Formula  Symmetry  Case  Method  Remark  Result  observed
YCO  C2/m  at the lattice parameters of LaCO  HSE  -  theoretical Eg^dir 4.834 eV  -
PbSrCl₂I₂  P1̄  -  LDA (VWN)  -  theoretical Eg^dir 2.928 eV  -
KRbLaAsSe4  P2/m  -  r²SCAN50  -  theoretical Eg^dir 4.000 eV  -
AlGa₂In₃As₆  P4̄m2  -  HSE  -  theoretical Eg^dir 0.971 eV  -
AgNa₂P  Cmcm  -  HSE  -  theoretical Eg^dir 1.266 eV  -
ordered Mg₀.₁₂₅Zn₀.₈₇₅O  P3m1  (0001) in-plane biaxial strain of +3%, no out-of-plane cell relaxation  rVV10  -  theoretical Eg^dir 0.862 eV  -
CuYOSe  P4/nmm  -  DD-PBE0  -  theoretical Eg^dir 2.318 eV  optical gap = 2.58 eV (polycrystal, bulk sample)
K2NaLiTeSe  I212121  -  DFT-LDA  -  theoretical Eg^dir 2.336 eV  -
HfO2  Pmn21  -  evGW0@PBEsol  doubtful: the k-points may have missed a band edge, or a crossing of bands  theoretical Eg^dir 6.146 eV  HfO2 (monoclinic, P21/c): smallest direct gap = 5.61 eV (powder, 300 K, diffuse reflectance)
AgNa₂RbO₂  Pnnm  at the lattice parameters of RbNa₂AuO₂  HSE  -  theoretical Eg^dir 3.226 eV  -
ZnCdMg₂O₄  P4̄m2  -  DFT-LDA  -  theoretical Eg^dir 1.234 eV  -
Na₂AsPS₄  P1  uniaxial strain ∥ [001]: +1%  r²SCAN0  -  theoretical Eg^dir 3.189 eV  -
TiPtSi  F-43m  +1% biaxial strain in the (001) plane  GW (G0W0@r²SCAN)  -  theoretical Eg^dir 2.312 eV  -
Ga₂InSb₃  I4̄m2  -  HSE  -  theoretical Eg^dir 0.422 eV; direction-averaged hole mass mh (harmonic mean) 0.060 m₀  -
Sr₄GeTeI₂  P2/m  uniaxial strain ∥ [100]: +1.5%  rev-vdW-DF2  doubtful: the gap is so narrow that the bands may be crossed or inverted  theoretical Eg^dir 0.074 eV  -
BeO (beryllia)  F4̄3m  -  DFT-LDA  -  theoretical Eg^dir 7.542 eV  BeO (P63mc): band gap = 10.4 eV